Computed values

DFT-r2SCAN run on tetragonal SrCu2O2 (space group I41/amd), -2% equibiaxial strain in (110) finished: cell length a = 5.483 Å, c = 9.646 Å, crystallographic density Dx = 5.657 g cm⁻³, mean nearest-neighbour (NN) spacing = 1.945 Å, shortest O nearest-neighbour distance = 1.830 Å, maximum distance from O to its first-shell neighbors = 1.830 Å [measured: unstrained SrCu2O2 (I41/amd): a = 5.48, c = 9.82 Å, density 5.51 g/cm³ (single crystal, direct density measurement)]
DFT-PBEsol run on rhombohedral BiSbTe3 (space group R3m), 2 GPa finished: cell length a = 4.364 Å, c = 27.52 Å, crystallographic density Dx = 7.829 g cm⁻³, mean nearest-neighbour (NN) spacing = 3.101 Å, shortest Sb nearest-neighbour distance = 3.082 Å, maximum distance from Sb to its first-shell neighbors = 3.101 Å
r²SCAN+D3(BJ) run on orthorhombic AlB5N3P3 (space group Amm2) finished: cell length a = 6.692 Å, unit-cell parameter b = 8.942 Å, c = 5.208 Å, crystallographic density Dx = 2.302 g cm⁻³, mean nearest-neighbour (NN) spacing = 1.611 Å
DFT-PBEsol run on wurtzite gallium(III) antimonide (space group P63mc), 2 GPa finished: cell length a = 4.255 Å, c = 7.013 Å, crystallographic density Dx = 5.784 g cm⁻³, mean nearest-neighbour (NN) spacing = 2.611 Å, shortest interatomic distance involving Ga = 2.611 Å [measured: GaSb (F-43m) at ambient pressure: density 5.61 g/cm³ (300 K)]
DFT-PBEsol run on hexagonal Ta2NbN3 (space group P-62m) finished: cell length a = 5.187 Å, c = 5.793 Å, crystallographic density Dx = 12.22 g cm⁻³, mean nearest-neighbour (NN) spacing = 2.075 Å, shortest Ta nearest-neighbour distance = 2.034 Å, maximum distance from Ta to its first-shell neighbors = 2.151 Å
DFT-PBE run on tetragonal Sr2Co6As5 (space group I4/mmm) finished: cell length a = 3.851 Å, c = 29.89 Å
DFT-PBE run on InAlAsSb (space group Pmm2) finished: cell length a = 4.348 Å, unit-cell parameter b = 4.398 Å, c = 6.205 Å, crystallographic density Dx = 4.737 g cm⁻³, mean nearest-neighbour (NN) spacing = 2.617 Å
DFT-PBE run on CoNi7Si4 (space group P-3m1) finished: cell length a = 3.903 Å, c = 9.969 Å, crystallographic density Dx = 7.348 g cm⁻³, mean nearest-neighbour (NN) spacing = 2.334 Å, shortest Co nearest-neighbour distance = 2.498 Å, maximum distance from Co to its first-shell neighbors = 2.604 Å
DFT-PBEsol run on BaScIr6Si4 (space group P6/mmm) finished: cell length a = 5.583 Å, c = 7.306 Å, crystallographic density Dx = 12.19 g cm⁻³, mean nearest-neighbour (NN) spacing = 2.548 Å
DFT-PBEsol run on monoclinic CoNiGeSi (space group P21) finished: cell length a = 4.512 Å, unit-cell parameter b = 4.533 Å, c = 4.524 Å, crystallographic density Dx = 7.837 g cm⁻³, mean nearest-neighbour (NN) spacing = 2.341 Å, angle between the a and c axes of the conventional cell = 90.79 deg
DFT-PBE run on orthorhombic TiCoPt2Al2 (space group Amm2) finished: cell length a = 3.960 Å, unit-cell parameter b = 3.884 Å, c = 11.15 Å, crystallographic density Dx = 10.67 g cm⁻³, mean nearest-neighbour (NN) spacing = 2.594 Å
DFT-r2SCAN run on tetragonal Ba2FeNbO6 (barium ferroniobate) (space group P4/mmm), +1.2% strain applied along the [001] axis (remark: not the ground state) finished: cell length a = 4.022 Å, c = 8.367 Å, crystallographic density Dx = 6.371 g cm⁻³, mean nearest-neighbour (NN) spacing = 2.152 Å, shortest Nb nearest-neighbour distance = 1.968 Å, maximum distance from Nb to its first-shell neighbors = 2.011 Å
DFT-PBE run on cubic Sr2CrReO6 (strontium chromium rhenium oxide) (space group Fm-3m) (remark: doubtful) finished: cell length a = 7.870 Å, crystallographic density Dx = 6.941 g cm⁻³, mean nearest-neighbour (NN) spacing = 2.128 Å, shortest O nearest-neighbour distance = 1.963 Å, maximum distance from O to its first-shell neighbors = 1.972 Å [measured: a = 7.815 Å (powder, X-ray diffraction)]
DFT-PBE run on monoclinic CsRbI8 (space group Pc) finished: cell length a = 10.73 Å, unit-cell parameter b = 9.134 Å, c = 11.51 Å, crystallographic density Dx = 3.940 g cm⁻³, mean nearest-neighbour (NN) spacing = 3.104 Å, angle between the a and c axes of the conventional cell = 112.8 deg
DFT-PBE run on orthorhombic Pb2BiNbO6 (space group Amm2), -1% strain applied along the [001] axis finished: cell length a = 8.077 Å, unit-cell parameter b = 6.408 Å, c = 6.951 Å, crystallographic density Dx = 7.497 g cm⁻³, mean nearest-neighbour (NN) spacing = 2.072 Å, shortest Nb nearest-neighbour distance = 1.828 Å
DFT-PBE run on tetragonal Pb2ZrTiO6 (lead zirconate titanate 50/50) (space group P4mm) finished: cell length a = 4.002 Å, c = 8.910 Å, crystallographic density Dx = 7.557 g cm⁻³, mean nearest-neighbour (NN) spacing = 2.068 Å